First-principles data

Within DFT (r2SCAN), orthorhombic ZnGeN2 is found to have a calculated VBM–CBM gap of 2.2 eV. Experiment gives it a band gap of 3.2 eV (powder, diffuse reflectance at room temperature).